Calculated properties

TiNbPt6 (P4/mmm) (with the lattice vectors of TiNbRu6) was studied in DFT-r2SCAN, where its e-ph resistivity at 300 K (I ∥ ab) equals 33.21 uOhm cm, its 300 K lattice-scattering resistivity along c equals 44.11 uOhm cm, its electron-phonon mass enhancement parameter λ equals 0.394 and its electron mean free path at 300 K equals 4.648 nm. Sc2PdSi2 (P4/mbm) was studied in DFT-r2SCAN, where its e-ph resistivity at 300 K (I ∥ ab) equals 62.93 uOhm cm, its 300 K lattice-scattering resistivity along c equals 31.38 uOhm cm, its electron-phonon mass enhancement parameter λ equals 0.344 and its electron mean free path at 300 K equals 4.899 nm. HfPdIn2 (P4/mmm) was studied in DFT-r2SCAN, where its e-ph resistivity at 300 K (I ∥ ab) equals 13.92 uOhm cm, its 300 K lattice-scattering resistivity along c equals 11.87 uOhm cm, its electron-phonon mass enhancement parameter λ equals 0.261 and its electron mean free path at 300 K equals 12.28 nm. CaMg6Sc (P-6m2) (with the lattice vectors of CaMg6Y) was studied in DFT-PBEsol, where its e-ph resistivity at 300 K (I ∥ ab) equals 20.45 uOhm cm, its 300 K lattice-scattering resistivity along c equals 23.49 uOhm cm, its electron-phonon mass enhancement parameter λ equals 0.281 and its electron mean free path at 300 K equals 7.449 nm. Ti2ZnAl (I4/mmm) was studied in DFT-r2SCAN, where its e-ph resistivity at 300 K (I ∥ ab) equals 20.45 uOhm cm, its 300 K lattice-scattering resistivity along c equals 40.06 uOhm cm, its electron-phonon mass enhancement parameter λ equals 0.378 and its electron mean free path at 300 K equals 4.704 nm. MoP (P-6m2) (biaxially strained by +0.5% in the (0001) plane) was studied in DFT-PBEsol, where its e-ph resistivity at 300 K (I ∥ ab) equals 11.67 uOhm cm, its 300 K lattice-scattering resistivity along c equals 8.498 uOhm cm, its electron-phonon mass enhancement parameter λ equals 0.267 and its electron mean free path at 300 K equals 11.00 nm. Within DFT-r2SCAN, Zr4InC2Se (P-6m2) is found to have an e-ph resistivity at 300 K (I ∥ ab) of 14.77 uOhm cm, a 300 K lattice-scattering resistivity along c of 40.06 uOhm cm, an electron-phonon mass enhancement parameter λ of 0.151 and an electron mean free path at 300 K of 17.20 nm. AgAlTe2 (R-3m) was studied in DFT-r2SCAN, where its e-ph resistivity at 300 K (I ∥ ab) equals 168.6 uOhm cm, its 300 K lattice-scattering resistivity along c equals 118.9 uOhm cm, its electron-phonon mass enhancement parameter λ equals 0.666 and its electron mean free path at 300 K equals 3.148 nm. Within DFT-r2SCAN, Cd2Zr2Zn (I4/mmm) is found to have an e-ph resistivity at 300 K (I ∥ ab) of 23.42 uOhm cm, a 300 K lattice-scattering resistivity along c of 73.00 uOhm cm, an electron-phonon mass enhancement parameter λ of 0.470 and an electron mean free path at 300 K of 5.846 nm. Within DFT-PBEsol, SrMg6Y (P4/mmm) is found to have an e-ph resistivity at 300 K (I ∥ ab) of 24.29 uOhm cm, a 300 K lattice-scattering resistivity along c of 19.18 uOhm cm, an electron-phonon mass enhancement parameter λ of 0.380 and an electron mean free path at 300 K of 6.081 nm. SrAgZnSi2 (I-4m2) was studied in DFT-r2SCAN, where its e-ph resistivity at 300 K (I ∥ ab) equals 13.07 uOhm cm, its 300 K lattice-scattering resistivity along c equals 15.28 uOhm cm, its electron-phonon mass enhancement parameter λ equals 0.290 and its electron mean free path at 300 K equals 15.05 nm. Within DFT-r2SCAN, Ta2Mo2C3 (R3m) is found to have an e-ph resistivity at 300 K (I ∥ ab) of 39.10 uOhm cm, a 300 K lattice-scattering resistivity along c of 132.7 uOhm cm, an electron-phonon mass enhancement parameter λ of 0.714 and an electron mean free path at 300 K of 2.846 nm. Y3Ru2Pt (P4/mmm) (with the lattice vectors of Y3Ru2Ni) was studied in DFT-r2SCAN, where its e-ph resistivity at 300 K (I ∥ ab) equals 8.038 uOhm cm, its 300 K lattice-scattering resistivity along c equals 5.026 uOhm cm, its electron-phonon mass enhancement parameter λ equals 0.135 and its electron mean free path at 300 K equals 24.72 nm. Within DFT-r2SCAN, Zr3Si5 (P-62m) is found to have an e-ph resistivity at 300 K (I ∥ ab) of 53.43 uOhm cm, a 300 K lattice-scattering resistivity along c of 57.59 uOhm cm, an electron-phonon mass enhancement parameter λ of 1.134 and an electron mean free path at 300 K of 2.421 nm. TiTaAlC (P-6m2) was studied in DFT-r2SCAN, where its e-ph resistivity at 300 K (I ∥ ab) equals 17.31 uOhm cm, its 300 K lattice-scattering resistivity along c equals 34.67 uOhm cm, its electron-phonon mass enhancement parameter λ equals 0.211 and its electron mean free path at 300 K equals 10.31 nm. Ti2HfNbC4 (P4mm) was studied in DFT-r2SCAN, where its e-ph resistivity at 300 K (I ∥ ab) equals 22.80 uOhm cm, its 300 K lattice-scattering resistivity along c equals 17.49 uOhm cm, its electron-phonon mass enhancement parameter λ equals 0.466 and its electron mean free path at 300 K equals 7.369 nm. Within DFT-PBEsol, Pd2Ge (P4/nmm) is found to have an e-ph resistivity at 300 K (I ∥ ab) of 27.68 uOhm cm, a 300 K lattice-scattering resistivity along c of 43.85 uOhm cm, an electron-phonon mass enhancement parameter λ of 0.289 and an electron mean free path at 300 K of 12.50 nm. Within DFT-r2SCAN, ordered WZr0.5Ti0.5N2 (P3m1) is found to have an e-ph resistivity at 300 K (I ∥ ab) of 51.01 uOhm cm, a 300 K lattice-scattering resistivity along c of 305.9 uOhm cm, an electron-phonon mass enhancement parameter λ of 0.878 and an electron mean free path at 300 K of 2.339 nm. Within DFT-PBEsol, Mg3Pd4In2 (P-3m1) (with the lattice vectors of Mg3Pd4Al2) is found to have an e-ph resistivity at 300 K (I ∥ ab) of 7.032 uOhm cm, a 300 K lattice-scattering resistivity along c of 13.40 uOhm cm, an electron-phonon mass enhancement parameter λ of 0.345 and an electron mean free path at 300 K of 13.95 nm. Within DFT-r2SCAN, CoCuW2P4 (P-3m1) is found to have an e-ph resistivity at 300 K (I ∥ ab) of 27.29 uOhm cm, a 300 K lattice-scattering resistivity along c of 90.66 uOhm cm, an electron-phonon mass enhancement parameter λ of 0.402 and an electron mean free path at 300 K of 5.226 nm. SrCu2Ga3 (P6/mmm) (with the lattice vectors of SrPd2Ga3) was studied in DFT-PBEsol, where its e-ph resistivity at 300 K (I ∥ ab) equals 15.31 uOhm cm, its 300 K lattice-scattering resistivity along c equals 11.96 uOhm cm, its electron-phonon mass enhancement parameter λ equals 0.444 and its electron mean free path at 300 K equals 9.550 nm. Sc3Zr (P-6m2) was studied in DFT-PBEsol (remark: doubtful), where its e-ph resistivity at 300 K (I ∥ ab) equals 125.3 uOhm cm, its 300 K lattice-scattering resistivity along c equals 54.98 uOhm cm, its electron-phonon mass enhancement parameter λ equals 0.924 and its electron mean free path at 300 K equals 1.335 nm. WIr2Ga (P4/mmm) (with the lattice vectors of TaIr2Ga) was studied in DFT-r2SCAN, where its e-ph resistivity at 300 K (I ∥ ab) equals 11.41 uOhm cm, its 300 K lattice-scattering resistivity along c equals 6.817 uOhm cm, its electron-phonon mass enhancement parameter λ equals 0.397 and its electron mean free path at 300 K equals 23.13 nm. Within DFT-r2SCAN, AlB2-type NbB2 is found to have an e-ph resistivity at 300 K (I ∥ ab) of 9.963 uOhm cm, a 300 K lattice-scattering resistivity along c of 9.888 uOhm cm, an electron-phonon mass enhancement parameter λ of 0.801 and an electron mean free path at 300 K of 6.649 nm. Measurements on it find a resistivity of 32 μΩ cm (hexagonal), a resistivity of 12 μΩ cm (295 K, handbook value) and an electron–phonon coupling constant of 0.36 (polycrystal, by McMillan's formula, McMillan formula from calorimetric Tc and Debye temperature). Within DFT-r2SCAN, WNb2Al (P4/mmm) is found to have an e-ph resistivity at 300 K (I ∥ ab) of 28.36 uOhm cm, a 300 K lattice-scattering resistivity along c of 53.35 uOhm cm, an electron-phonon mass enhancement parameter λ of 0.418 and an electron mean free path at 300 K of 4.539 nm. Within DFT-PBEsol, TaAl (P-6m2) is found to have an e-ph resistivity at 300 K (I ∥ ab) of 11.24 uOhm cm, a 300 K lattice-scattering resistivity along c of 30.32 uOhm cm, an electron-phonon mass enhancement parameter λ of 0.426 and an electron mean free path at 300 K of 8.733 nm. Measurements on TaAl (phase not stated) find a resistivity of 27 μΩ cm. Ti3Cu4Si2 (P-62m) (with the lattice vectors of Ti3Cu4Ge2) was studied in DFT-r2SCAN (remark: doubtful), where its e-ph resistivity at 300 K (I ∥ ab) equals 84.49 uOhm cm, its 300 K lattice-scattering resistivity along c equals 70.68 uOhm cm, its electron-phonon mass enhancement parameter λ equals 0.274 and its electron mean free path at 300 K equals 3.705 nm. BaMgAl3 (I-4m2) (with the lattice vectors of BaMgGa3) was studied in DFT-r2SCAN, where its e-ph resistivity at 300 K (I ∥ ab) equals 16.78 uOhm cm, its 300 K lattice-scattering resistivity along c equals 33.99 uOhm cm, its electron-phonon mass enhancement parameter λ equals 0.291 and its electron mean free path at 300 K equals 11.39 nm. ZrNb (P4/nmm) was studied in DFT-r2SCAN, where its e-ph resistivity at 300 K (I ∥ ab) equals 40.42 uOhm cm, its 300 K lattice-scattering resistivity along c equals 67.98 uOhm cm, its electron-phonon mass enhancement parameter λ equals 1.432 and its electron mean free path at 300 K equals 1.642 nm. Experimentally, Nb0.5Zr0.5 (alloy, Im-3m) has a resistivity of 63 μΩ cm (polycrystal, 273 K, alloy wire). Experimentally, Nb0.5Zr0.5 (alloy, bcc, Im-3m) has an electron–phonon coupling constant of 0.88 (by McMillan's formula). Hf2ZrN2 (R-3m) was studied in DFT-r2SCAN, where its e-ph resistivity at 300 K (I ∥ ab) equals 43.43 uOhm cm, its 300 K lattice-scattering resistivity along c equals 22.07 uOhm cm, its electron-phonon mass enhancement parameter λ equals 0.340 and its electron mean free path at 300 K equals 6.640 nm. Within DFT-PBEsol, MgSc2Ir (P4/mmm) (with the lattice vectors of MgSc2Ni) (remark: doubtful) is found to have an e-ph resistivity at 300 K (I ∥ ab) of 41.06 uOhm cm, a 300 K lattice-scattering resistivity along c of 94.32 uOhm cm, an electron-phonon mass enhancement parameter λ of 0.761 and an electron mean free path at 300 K of 4.091 nm. LaCu2Al3 (P6/mmm) was studied in DFT-r2SCAN, where its e-ph resistivity at 300 K (I ∥ ab) equals 16.26 uOhm cm, its 300 K lattice-scattering resistivity along c equals 16.28 uOhm cm, its electron-phonon mass enhancement parameter λ equals 0.278 and its electron mean free path at 300 K equals 11.64 nm.